Simulation summary

MACE-MPA-0 (machine-learned potential) run on Al5 Ta1 Ti2 (Pmmm) finished: G_Hill = 73.39 GPa, VRH Young's modulus = 186.4 GPa, isotropic Poisson ratio (VRH) = 0.270, polycrystalline longitudinal sound velocity = 6.611 km s⁻¹, transverse sound velocity v_t of the polycrystalline aggregate = 3.710 km s⁻¹, elastic-constant Debye temperature T_D = 487.6 K
DFT (r2SCAN) run on V2O5 (P-1), at 3 GPa (remark: doubtful: two programs disagree under PBEsol) finished: unit cell dimension a = 4.123 Å
DFT (PBEsol) run on BaSrAu2Ga2Sn4 (Amm2) finished: B_0 = 61 GPa
PBEsol+SOC run on Ge4 Mo1 Ni2 Zr1 (P4mm) finished: calculated bandgap = 0.00 eV
DFT (r2SCAN) run on Au1 Lu3 O6 (P-1) finished: lowest zone-center optical phonon frequency (negative if imaginary) = 87.11 cm-1
DFT (r2SCAN) run on Au3 Cs3 F3 K1 Rb2 (Cm) finished: static dielectric constant = 9.9
DFT (LDA) run on Ag1 Al1 Cu2 (P4/mmm) (remark: doubtful: it relaxed to a cell whose proportions differ from the given one's by over 8%) finished: density of states within about 0.2 eV of the Fermi energy = 0.289 states/eV per atom, mean magnitude of the group velocity on the Fermi surface = 10.83 10⁵ m/s
HSEsol run on Al1 N4 Sc3 (I4/mmm), biaxially strained by +1% in the (001) plane, cell otherwise fixed finished: calculated lowest direct band-gap energy E_dir = 1.332 eV
MGGAC run on Pb3 Te5 Zn2 (I-4m2) finished: effective mass of electrons = 1.14 mₑ
hybrid DFT (HSE06) run on Ag1 Cu1 In2 Te4 (I-4), external pressure of 1 GPa (remark: without LO-TO splitting) finished: top zone-centre optical mode = 178 cm-1
rVV10 run on La2 O1 S2 (P4/nmm) (remark: doubtful: the cell is unstable against strain in DFT) finished: elastic stiffness coefficient c11 = 126.5 GPa, elastic stiffness coefficient c12 = 45.37 GPa, elastic stiffness coefficient c13 = 40.13 GPa, elastic stiffness coefficient c33 = 92.90 GPa, elastic stiffness coefficient c44 = -7.77 GPa
SevenNet-l3i5 (machine-learned potential) run on Ag1 Hg2 Sc1 Se4 (I-42m) finished: lowest zone-center optical phonon frequency (negative if imaginary) = 14.12 cm-1
r2SCAN+SOC run on Cu2 Hf1 Nb1 Si4 (P4mm) finished: density of states within about 0.2 eV of the Fermi energy = 0.179 states/eV per atom
GW (G₀W₀@HSE06) run on Cd3ZnSe4 (P3m1) finished: calculated bandgap = 1.88 eV
DFT (r2SCAN) run on NaCaLaBr6 (P3), -1.5% biaxial strain in the (11-20) plane finished: calculated bandgap = 3.65 eV
DFT (PBEsol) run on C4 Si1 Ti2 V1 (P3m1) finished: density of states within about 0.2 eV of the Fermi energy = 0.351 states/eV per atom
DFT (r2SCAN) run on MgIr2Sn2 (P-3m1) finished: unit cell dimension a = 4.470 Å, lattice parameter c = 5.433 Å, volumetric mass density = 11.41 g cm⁻³, average nearest-neighbor distance ⟨d_NN⟩ = 2.688 Å
r2SCAN+rVV10 run on Mo1 N3 Nb1 Zr1 (P-3m1) finished: density of states within about 0.4 eV of the Fermi energy = 0.400 states/eV per atom
DFT (PBEsol) run on In1 Ni6 Sn1 (P-6m2) finished: average volume per atom = 12.4 Å3/atom
rigid-ion Morse (force field) run on Sr2SiO4 (strontium orthosilicate) (P2_1/m) finished: lowest zone-center optical phonon frequency (negative if imaginary) = 43.72 cm-1
DFT (PBEsol) run on Br2 O2 S1 Sr4 (C2/m) finished: static dielectric constant = 12.3
DFT (r2SCAN) run on Mg1 S4 Zn3 (Amm2) finished: average volume per atom = 20.3 Å3/atom
DFT (PBEsol) run on Ga1 In1 Sb1 (P6_3/mmc) finished: average volume per atom = 23.6 Å3/atom
DFT (r2SCAN) run on Pt2 S1 Se1 (Fmmm), -1.5% [100] uniaxial strain (remark: without LO-TO splitting) finished: top zone-centre optical mode = 397 cm-1
TPSS run on Cd3 Hg1 Te4 (P-4m2) finished: calculated bandgap = 0.52 eV; vs expt.: Cd0.75Hg0.25Te (alloy, F-43m): optical gap = 1.03 eV (film, electrodeposited, annealed at 300 C, optical absorption)
BLYP run on MgZnTe2 (P-4m2), -2.25% biaxial strain in the (001) plane finished: average ε_∞ = 6.856, zero-frequency electronic refractive index (directional average) = 2.619, n_e − n_o = -0.031
HISS run on pyrite-type palladium diselenide finished: calculated bandgap = 0.00 eV; vs expt.: PdSe2 (layered pentagonal, Pbca): band gap = 0.5 eV (optical transmission and reflection)
DFT (PBEsol) run on chalcopyrite lithium thioindate finished: enthalpy of formation = -0.96 eV/atom
DFT (r2SCAN) run on Ga1 In1 O3 (Cmc2_1) (remark: doubtful: it includes the strain energy of another functional's geometry) finished: enthalpy of formation = -1.91 eV/atom
DFT (r2SCAN) run on Au2 Eu1 P2 Sr1 (Imm2) finished: average volume per atom = 22.6 Å3/atom
PET-MAD-S 1.6 (machine-learned potential) run on ScAl4N5 (I4/m) finished: G_Hill = 198.2 GPa, VRH Young's modulus = 466.1 GPa, elastic stiffness coefficient c11 = 483.6 GPa, elastic stiffness coefficient c12 = 113.3 GPa, elastic stiffness coefficient c13 = 141.7 GPa, elastic stiffness coefficient c33 = 400.8 GPa
DFT (r2SCAN) run on Ag1 Pd1 (P4/nmm), SL with (m, n) = (2, 2) finished: volumetric mass density = 11.13 g cm⁻³, average nearest-neighbor distance ⟨d_NN⟩ = 2.797 Å, unit cell dimension a = 2.826 Å, lattice parameter c = 8.009 Å, mean bond length at the Ag site for 12-fold coordination = 2.849 Å, mean bond length at the Pd site for 12-fold coordination = 2.806 Å